First-principles data

Crystal & Space group & System & measured & Method & Theoretical band-gap energy [eV] \\
\hline
ordered Ga$_{0.25}$Al$_{0.75}$N & P$\bar{4}$3m & +1.5% biaxial strain parallel to (001) & Ga0.25Al0.75N (alloy, wurtzite, P63mc): band gap = 5.25 eV (film, 300 K, deep-UV photoluminescence) & RS-DDH & 4.8 \\
Sr$_{2}$Sc$_{2}$O$_{5}$ & C2/m & cell parameters taken from Ba$_{2}$Sc$_{2}$O$_{5}$ & - & DFT (LDA) & 3.2 \\
Lu$_{2}$Mg & P6$_{3}$/mmc & - & - & DFT-HSE06 & 0.0 \\
SnSi$_{6}$C$_{7}$ & I$\bar{4}$m2 & - & - & DFT-HSE06 & 1.9 \\
SnSi$_{5}$ & Imm2 & cell parameters taken from GeSi$_{5}$ & - & DFT-HSE06 & 0.7 \\
BaLu$_{2}$Se$_{3}$ & P$\bar{3}$m1 & - & - & DFT-HSE06 & 0.0 \\
NiAu$_{2}$CuSn$_{2}$ & Immm & at p = 8 GPa & - & DFT-HSE06 & 0.0 \\
Pt2CuZn & P4/mmm & - & - & DFT (LDA) & 0.0 \\